DFT results

According to DFT-PBEsol, Pb2Cd2Se2TeS (No. 6) (m/n superlattice, m = 1, n = 1) has a formation energy of -0.4 eV/atom.

At the DFT (r2SCAN) level, CdHg2Zn3S6 (No. 8) shows a mean electron effective mass of 0.13 m_e.

At the PET-OMAD-S (machine-learned potential) level, BaAl2Ga2 (No. 35) (m/n superlattice, m = 2, n = 2) shows a bulk modulus of 50 GPa.

According to PW91, RuOs (No. 187) (m/n superlattice, m = 1, n = 1) has a density of states within about 0.4 eV of the Fermi level of 0.739 states/eV per atom.

At the DFT-PBE level, TiSiN2O (No. 9) shows a formation energy of -1.6 eV/atom.

According to DFT (r2SCAN), a 2D sheet of ZrS2 (zirconium disulfide) (2L, θ = 0°, S aligned over a deeper S atom) has an electron affinity of 5.4 eV.

At the TPSS level, AgAu (No. 156) (m/n superlattice, m = 2, n = 2) (remark: doubtful) shows a density of states within about 0.4 eV of the Fermi level of 0.270 states/eV per atom.

At the DFT (LDA) level, BAlSbAs (No. 6) (m/n superlattice, m = 3, n = 3) shows a density of states within about 0.4 eV of the Fermi level of 0.085 states/eV per atom.

When PtFe (P4/mmm) is measured, the volume is 13.70 Å³/atom (diffraction). According to MS2, L10 PtFe (No. 123) has a volume of 14 Å³/atom.

According to DFT-PBE, AgNi2Sn (Pmm2) has a volume of 15 Å³/atom.

According to DFT-PBE, HgMgSeTe (Pmm2) has a mean electron effective mass of 0.06 m_e.

At the SevenNet-0 (machine-learned potential) level, Zn2C2Co3Ni3 (No. 166) (m/n superlattice, m = 1, n = 1) shows a bulk modulus of 200 GPa.

According to PBE+D3(BJ), a 2D sheet of MnS2 (manganese disulfide) (bilayer, 180° twist, S on top of S) has a work function of 5.7 eV.

At the WC level, ScGaO3 (No. 194) shows a formation energy of -2.7 eV/atom.

At the hybrid DFT (HSE06) level, a 2D sheet of ordered In0.5Ga0.5S (remark: doubtful) shows an ionization energy of 7.1 eV.

According to DFT (r2SCAN), a 2D sheet of MoSSe (bilayer, parallel stacking, S above a hollow site) (remark: doubtful) has an ionization energy of 4.6 eV.

At the PBE0 level, Hf2GeSiO8 (No. 65) shows a calculated band gap of 4.1 eV.

At the PBEsol+D3 level, CdHgSTe (No. 156) (remark: doubtful: it includes the strain energy of another functional's geometry) shows a formation energy of -0.3 eV/atom.

At the DFT-PBEsol level, LaYCF (P3m1) (3 + 3 superlattice) shows a formation energy of -1.5 eV/atom.

At the DFT (LDA) level, a sheet of VS2 shows a net magnetic moment of 0.0 μB/atom.

At the DFT (LDA) level, a sheet of Cd2AsI (two layers, turned 180°, I over As) (remark: doubtful) shows a work function of 4.5 eV.

According to vdW-DF, a 2D sheet of MoSe2 (molybdenum diselenide) (bilayer, 180° twist, Se on top of Se) has an ionization energy of 5.5 eV.

According to DFT-PBE, Sc2TaNbRu4 (No. 123) (m/n superlattice, m = 1, n = 1) has a density of states within about 0.4 eV of the Fermi level of 0.266 states/eV per atom.

According to PET-OMAD-S (machine-learned potential), In3AlPNSb2 (No. 25) (m/n superlattice, m = 2, n = 2) has a volume of 25 Å³/atom.

According to DFT-PBE, Ti4Ag2LiCu (No. 99) (m/n superlattice, m = 1, n = 1) has a calculated band gap of 0.0 eV.

According to PBE+D3(BJ), a sheet of NiBr2 (two layers, turned 180°, Br over a deeper Br) has an ionization energy of 5.9 eV.

At the DFT-PBEsol level, BiAlO3 (No. 160) shows a calculated band gap of 2.5 eV.

At the r2SCAN+D3(BJ) level, a 2D sheet of InBiPBr (bilayer, 180° twist, Bi on top of Br) shows a calculated band gap of 0.0 eV.

At the PBEsol+D3 level, a 2D sheet of InTe (indium monotelluride) (bilayer, parallel stacking, Te above a hollow site) (remark: doubtful) shows an ionization energy of 4.9 eV.

At the PET-MAD-S 1.6 (machine-learned potential) level, ZrWN2 (P-6m2) shows a volume of 13 Å³/atom.

At the DFT-PBEsol level, ordered In0.75Al0.25P (No. 8) shows a hole mass (harmonic mean over directions) of 0.199 m_e.

According to PET-OMAD-S (machine-learned potential), Y4AlGaN6 (P-3m1) (1 + 1 superlattice) has an elastic constant C44 of 73.43 GPa.